{"compound": "CrTiHfN3", "space_group": "Imm2, No. 44", "system": "+1% isotropic strain within the (001) plane", "method": "PET-OMat-S (machine-learned potential)", "mean atomic volume [A^3/atom]": 10.3}
{"compound": "PbFCl-type zirconium oxysulfide", "method": "PBEsol", "wavenumber of the lowest-lying optical phonon at the Brillouin zone centre (negative if imaginary) [cm⁻¹]": 169.4}
{"compound": "Ta6CN2", "space_group": "C2/m", "system": "+2.4% biaxial strain in the (001) plane", "method": "r²SCAN", "maximum distance from Ta to its first-shell neighbors [Å]": 2.201, "strain perpendicular to the (001) plane [%]": -2.554}
{"compound": "rhombohedral silver bismuth selenide", "measured": "volume = 24.77 Å³/atom (diffraction)", "method": "PBEsol", "mean atomic volume [A^3/atom]": 23.8}
{"compound": "Cd3CTe", "space_group": "Pmmm, No. 47", "method": "SCAN", "calculated bandgap energy [eV]": 0.00}
{"compound": "Ge2SbBiTe5", "space_group": "P3m1", "method": "LDA", "effective mass of electrons [m_0]": 0.10}
{"compound": "Cd2Bi2S4IBr", "space_group": "Cm, No. 8", "method": "r²SCAN", "orientationally averaged effective hole mass (harmonic average) [m_0]": 1.379}
{"compound": "Lu2MnAlO6", "space_group": "P4/mmm", "method": "LDA", "remark": "doubtful", "D(EF) [states/eV per atom]": 0.208, "maximum atom-resolved spin moment [μ_B]": 1.867}
{"compound": "WTi3O8", "space_group": "C222", "system": "+1.5% biaxial strain in the (010) plane", "method": "PW91", "remark": "doubtful: the average over energy may be far from the value at the Fermi level itself, and can even change the other way", "DOS within ~0.4 eV of EF [states/eV per atom]": 0.482, "spin polarization near EF [%]": 38.04}
{"compound": "Cd5HgTe6", "space_group": "P3m1, No. 156", "method": "PBEsol", "density [g/cm³]": 6.176, "average distance from each atom to its closest neighbor [Å]": 2.811, "unit-cell edge length a [Å]": 4.586, "unit-cell parameter c [Å]": 22.56, "mean distance between the tellurium site and the 4 closest atoms [Å]": 2.812}
{"compound": "InAlSb2", "space_group": "P-4m2", "system": "-1% uniaxial strain along [100]", "method": "PBEsol", "wavenumber of the lowest-lying optical phonon at the Brillouin zone centre (negative if imaginary) [cm⁻¹]": 45.61}
{"compound": "MoCo", "space_group": "R-3m, No. 166", "system": "-1.5% isotropic strain within the (0001) plane", "method": "PBE", "DOS within ~0.4 eV of EF [states/eV per atom]": 1.103, "maximum atom-resolved spin moment [μ_B]": 0.946, "strain energy [meV/atom]": 9.931, "direction-averaged in-plane stress σip (positive for tension) [GPa]": -8.318}